{"formula": "monticellite (CaMgSiO4)", "sg": "No. 62", "case": "(010)-oriented surface", "xc": "r²SCAN", "ionization energy [eV]": 3.95}
{"formula": "NaCl-type YH", "xc": "r²SCAN", "calculated density [g/cm^3]": 4.94, "cohesive energy [eV/atom]": 3.60, "density of states at the Fermi energy [per eV per atom]": 0.641}
{"formula": "hexagonal intermetallic SrNi3In2", "sg": "No. 191", "case": "(30-31)-oriented surface", "xc": "RPBE", "DFT (RPBE) adsorption energy for O* [eV]": -0.47}
{"formula": "orthorhombic Li2SiSe3", "sg": "No. 36", "xc": "r2SCAN+rVV10", "ΔE_f [eV/atom]": -0.98}
{"formula": "hexagonal Zr3V2Si3C", "sg": "No. 193", "xc": "r²SCAN", "ΔE_f [eV/atom]": -0.86}
{"formula": "ThCr2Si2-type SmCo2P2", "xc": "r²SCAN", "remark": "4f moments left out; the magnetic order is undecided", "net magnetization [μB per atom]": 0.34}
{"formula": "tetragonal lutetium gallium telluride (Lu5GaTe4)", "sg": "No. 87", "xc": "r²SCAN", "bulk modulus B [GPa]": 64}
{"formula": "monoclinic tantalum selenide (TaSe2)", "sg": "No. 12", "xc": "r2SCAN+rVV10", "calculated density [g/cm^3]": 8.50, "ΔE vs. competing phases [meV/atom]": 20, "cohesive energy [eV/atom]": 5.50, "density of states at the Fermi energy [per eV per atom]": 0.40, "expt.": "TaSe2 (2H, P63/mmc): density = 8.66 g/cm³"}
{"formula": "Ni3GaGeSi4", "sg": "P3m1", "xc": "revTPSS", "calculated energy band gap [eV]": 0.00}
{"formula": "L12 MnNi3", "sg": "No. 221", "case": "(221)-oriented surface", "xc": "r²SCAN", "γ_surf [J/m²]": 2.42}
{"formula": "tetragonal intermetallic HfNi3", "sg": "No. 139", "case": "(100)-oriented surface, no spin", "xc": "r²SCAN", "γ_surf [J/m²]": 2.56}
{"formula": "rhombohedral Zr3ON", "sg": "No. 148", "xc": "r²SCAN", "bulk modulus B [GPa]": 195}
{"formula": "orthorhombic ordered Cs0.5Na0.5F", "sg": "No. 62", "case": "(011)-oriented surface", "xc": "r2SCAN+rVV10", "γ_surf [J/m²]": 0.47}
{"formula": "tetragonal calcium oxide (CaO)", "sg": "No. 87", "xc": "r²SCAN", "ΔE_f [eV/atom]": -3.11, "expt.": "CaO (NaCl type, Fm-3m): formation enthalpy = -635.5 kJ/mol"}
{"formula": "monoclinic HfTi2CN2", "sg": "No. 12", "xc": "r²SCAN", "net magnetization [μB per atom]": 0.00}
{"formula": "cubic ordered K0.75Na0.125Li0.125Si", "sg": "No. 198", "xc": "HSE06", "calculated minimum direct energy gap [eV]": 2.22, "calculated density [g/cm^3]": 1.67, "ΔE vs. competing phases [meV/atom]": 5}
{"formula": "monoclinic niobium tungsten oxide (Nb2W2O11)", "sg": "No. 12", "xc": "r2SCAN+rVV10", "modulus of rigidity [GPa]": 56, "Young's modulus E [GPa]": 140}
{"formula": "orthorhombic TaMo2Te5I", "sg": "No. 59", "case": "orbitals: I Mo Ta Te", "xc": "the single-layer tool (HSE06, on r2SCAN+rVV10's structure)", "E_g (HSE06, freestanding monolayer) [eV]": 1.42}
{"formula": "tetragonal barium magnesium germanide (BaMgGe)", "sg": "No. 129", "xc": "r²SCAN", "V/N [Å3/atom]": 28.8, "expt.": "volume = 28.42 Å³/atom (diffraction)"}
{"formula": "ZrCuGe", "sg": "Pnma", "case": "(112) surface", "xc": "r²SCAN", "work function [eV]": 4.25}
{"formula": "TlSi2O4", "sg": "R-3m", "xc": "r²SCAN", "net magnetization [μB per atom]": 0.00}
{"formula": "rhombohedral intermetallic Ti2CuAl3", "sg": "No. 166", "case": "(11-20)-oriented surface", "xc": "r²SCAN", "work function [eV]": 4.47}
{"formula": "orthorhombic rhenium technetium carbide (Re3TcC2)", "sg": "No. 31", "xc": "PBEsol", "net magnetization [μB per atom]": 0.00}
{"formula": "NaLiBiSbSe4", "sg": "P2/m", "xc": "r2SCAN+rVV10", "ΔE_f [eV/atom]": -0.77}